DFT results

compound & symmetry & method & cell volume per atom [Å³/atom] & lab value \\
\hline
KI & Pm-3m & GGA-PBE & 40.5 & KI (Fm-3m): volume = 44.09 Å³/atom (diffraction) \\
ScAlO3 & C2/m & DFT-LDA & 10.1 & ScAlO3 (Pnma): volume = 9.30 Å³/atom (283 K, diffraction) \\